Crystal	Space group	Case	Method	Computed band gap [eV]	experiment
pyrochlore-type lanthanum zirconate	-	-	mBJ	4.73	-
monoclinic ZrHf₂Se₃Te₃	Cm, No. 8	-	r2SCAN+rVV10	0.00	-
trigonal ZnCdMgTe₃	P3m1, No. 156	-0.5% (0001) biaxial strain	HSE06@PBE	1.69	-
GaAl3Sb4	P-4m2	at 8 GPa	TPSS	0.86	-
trigonal VSnS₄	P3̄m1, No. 164	-	optB86b-vdW	0.00	-
B2 cesium iodide	-	-	GLLB-SC	6.99	band gap 6.2 eV
orthorhombic ordered W₀.₇₅Mo₀.₂₅Se₂	Pmm2, No. 25	+3% axial strain along [010] at fixed cross-section	HSE06@PBE	1.40	-
tetragonal VRu₂HfO₈	P4̄m2, No. 115	-	LAK	0.00	-
tetragonal ordered Hf₀.₅Zr₀.₅Ge₀.₅Si₀.₅O₄	I4̄, No. 82	uniaxial strain ε = +2.25% along [100]	HSE06@PBE	5.94	-
hexagonal Mo₂WTaSe₈	P6̄m2, No. 187	-2.4% (0001) biaxial strain	DFT (LDA)	0.00	-
B20 manganese monosilicide	P2₁3, No. 198	under biaxial strain of -1.5% in the (001) plane, other dimensions fixed	DFT (PBE)	0.00	unstrained MnSi (P213): band gap 0 eV (a metal, no gap)
rhombohedral ordered Mg₀.₅Zn₀.₅SiO₃	R3, No. 146	-	HSE06@PBE	6.96	-
hexagonal lanthanum oxide	P3̄m1, No. 164	-	GW (G0W0@PBE)	5.66	band gap 6.0 eV (approximate)
NbTi3O8	P2/m	+2% biaxial strain in the (010) plane	DFT (PBEsol)	0.00	-
orthorhombic ordered Hf₀.₅Ti₀.₅OsAs	Amm2, No. 38	-1% (100) biaxial strain	DFT (PBEsol)	0.00	-
trigonal GaIn₂As₂Sb	P3m1, No. 156	-	LAK	0.00	-
α-gallium phosphate	-	under biaxial strain of +1.5% in the (0001) plane, other dimensions fixed	HSE06@PBE	6.22	unstrained GaPO4 (P3121): band gap 7.1 eV
cubic VTaCs₂S₆	Fm3̄m, No. 225	-	DFT (LDA)	0.00	-
trigonal ordered WS₁.₅Se₀.₅	P3̄m1, No. 164	P3̄m1 site ordering, fraction of unlike pairs = 20%	DFT (r2SCAN)	0.66	-
vacancy-ordered double perovskite Rb2SnBr6	Fm-3m	+1.5% biaxial strain in the (110) plane	DFT (r2SCAN)	1.69	-
rhombohedral lithium nitrate	R3̄c, No. 167	+1% axial strain along [112̄0] at fixed cross-section	PBE0@PBE	6.03	-
trigonal InGa₅N₆	P3m1, No. 156	-	DFT (r2SCAN)	1.04	-
hexagonal zinc telluride	P6₂22, No. 180	-	DFT (PBE)	0.28	ZnTe (F-43m): band gap 2.26 eV (298 K)
CoNi2Cu3Sn2	Pm	+3% uniaxial strain along [100]	PW91	0.00	-